Simulation summary

Compound	Symmetry	System	Method	Refractive index at 589 nm with excitons	expt.
Ca2GeSiN4	I-4	-	HSE06+BSE	2.351	-
tetragonal beryllium sulphide	#136	-	HSE06+BSE	2.385	-
orthorhombic Mg3SSe2	#71	-	G0W0+BSE	2.532	-
MgTe	F-43m	-3% biaxial strain in the (111) plane	HSE06+BSE	2.699	-
tetragonal GaInLi2Se4	#82	at 8 GPa	HSE06+BSE	2.657	-
gamma-lithium metaborate	-	-	HSE06+BSE	1.715	-
wurtzite BAs	P63mc	-	HSE06+BSE	3.300	BAs (F-43m): refractive index 3.29 (at 657 nm, Fabry-Perot interference)
monoclinic YSbO4	#14	-	HSE06+BSE	2.013	-